Calculated properties

| Crystal | Symmetry | Case | Method | Calculated min. direct gap [eV] | measured |
|---|---|---|---|---|---|
| Ga4AlAs4Sb | Imm2 | -2.4% uniaxial strain along [001] | PBE | 0.201 | - |
| HT-clinoenstatite MgSiO3 | - | on the lattice of MgGeO3 | HSE06@PBE | 5.874 | unstrained MgSiO3 (enstatite, Pbca): band gap 8.8 eV (300 K, normal-incidence specular reflectance) |
| Al2PAs | Pmn21 | - | HSEsol | 2.311 | - |
| W3S4Se2 | - | 2D sheet | r2SCAN | 2.006 | - |
| vacancy-ordered double perovskite Rb2TeCl6 | - | - | LDA | 2.535 | - |
| CdIn2Se4 | P-42m | -2.4% uniaxial strain along [100] | PBE0 | 2.467 | unstrained CdIn2Se4 (α, P-42m): smallest direct gap 1.73 eV (absorption edge) |
| alpha-quartz SiO2 | P3121 | - | HSE06+D3(BJ) | 7.727 | SiO2 (P42/mnm): optical gap 8.75 eV (single crystal, 290 K, optical absorption threshold) |
| Ga3AlO6 | R3 | +1% biaxial strain in the (0001) plane | HSE06@PBE | 4.572 | Al0.5Ga1.5O3 (alloy, monoclinic beta, C2/m): band gap 5.15 eV (film, XPS energy loss onset) |
| rhombohedral Bi2Se3 | - | - | PBE+D3(BJ) | 0.155 | band gap 0.27 eV (tetradymite, 298 K) |
| SnZnO2 | Pm | - | HSE06@PBE | 2.065 | - |
| Pb2ZrSnO6 | P4mm | on the lattice of Pb2ZrTiO6 | PBEsol | 2.865 | - |
| zincblende CdTe | F-43m | - | GW (G0W0@PBE) | 1.445 | band gap 1.45 eV (bulk) |
| Cd2AsI | P3m1 | +1.5% shear strain between [0001] and [1-100] | B3PW91 | 0.831 | - |
| GeBi2SeTe3 | R3m | - | vdW-DF | 0.401 | - |
| TlBiSeTe | R3m | - | GW (G0W0@PBE) | 0.473 | - |
| CdZn3S4 | Amm2 | - | HSE06@PBE | 2.934 | Cd0.25Zn0.75S (alloy, P63mc): band gap 3.2 eV (film, optical absorption) |
| cubic perovskite PbZrO3 | - | at 12 GPa | HSE06@PBE | 3.493 | - |
| Zn3InAlO6 | R3m | +1% biaxial strain in the (0001) plane | HSEsol | 2.979 | - |
| Mg6SSe5 | P3m1 | - | HSEsol | 3.623 | - |
| SrPbZr2O6 | I-42m | - | PBE | 3.463 | - |
| ScYAl2O6 | P-3m1 | - | GW (G0W0@PBE) | 6.155 | - |
| Li6F5Br | P2/m | at 2 GPa | HSE06@PBE | 4.482 | - |
| Zn3S2Se | Imm2 | -1% biaxial strain in the (010) plane | PBEsol | 1.696 | - |
| K2VNbO6 | Fm-3m | - | vdW-DF | 0.596 | - |